According to HSE06+D3, an isolated sheet of ZrSe₂ (zirconium diselenide) (P6₃mc) (3-layer slab) has a theoretical energy gap of 1.1 eV. In the lab, ZrSe2 (P-3m1) shows a band gap of 1.1 eV (film, doped, 1 layer, 300 K, ARPES).